r2SCAN meta-GGA gives TaRuAg2O6 (space group P21/c, No. 14) a mean atomic volume of 11.6 Å³ per atom.

Experimentally, Zr2Ni7 (C2/m) has a volume of 12.76 Å³/atom (diffraction). r2SCAN meta-GGA predicts that Zr2Ni7 (space group C2/m) has a mean atomic volume of 12.6 Å³ per atom.

r²SCAN+rVV10 gives Cu2AgCsTe2 (space group C2/m, No. 12) a mean atomic volume of 26.4 Å³ per atom.

r²SCAN+rVV10 gives Au5Ag3S4 (space group P1, No. 1) a mean atomic volume of 20.7 Å³ per atom.

HSE06 hybrid DFT gives Mo3KSe3 (space group P63/m, No. 176) a mean atomic volume of 23.7 Å³ per atom.

r2SCAN meta-GGA predicts that AgGd2O4 (space group Cmce, No. 64) has a mean atomic volume of 14.1 Å³ per atom.

r2SCAN meta-GGA gives Pt3Rb2Se4 (space group Fmmm, No. 69) a mean atomic volume of 27.9 Å³ per atom.

As measured, FeLuO3 (Pnma) has a volume of 10.94 Å³/atom (diffraction). r²SCAN+U predicts that FeLuO3 (space group Cmcm, No. 63) has a mean atomic volume of 10.7 Å³ per atom.

Experimentally, ZnKSb (P63/mmc) has a volume of 31.24 Å³/atom (diffraction). GGA-PBE gives ZnKSb (space group P63/mmc, No. 194) a mean atomic volume of 32.4 Å³ per atom.

r²SCAN+U predicts that LiMn(O2)(PO4) (space group P42/m) has a mean atomic volume of 10.4 Å³ per atom.

r²SCAN+U gives AlMn2SbO6 (space group R3, No. 146) a mean atomic volume of 11.0 Å³ per atom.

r2SCAN meta-GGA predicts that Na5AgAs2 (space group R-3m) has a mean atomic volume of 23.5 Å³ per atom.

r²SCAN+rVV10 predicts that Sc2ClF5 (space group Amm2, No. 38) has a mean atomic volume of 18.9 Å³ per atom.

r2SCAN meta-GGA gives NaAgSe (space group F-43m) a mean atomic volume of 22.9 Å³ per atom.

r²SCAN+rVV10 gives CuY2O4 (space group Cmce, No. 64) a mean atomic volume of 12.4 Å³ per atom.

r2SCAN meta-GGA gives VBiCa2O6 (space group Cmc21, No. 36) a mean atomic volume of 14.7 Å³ per atom.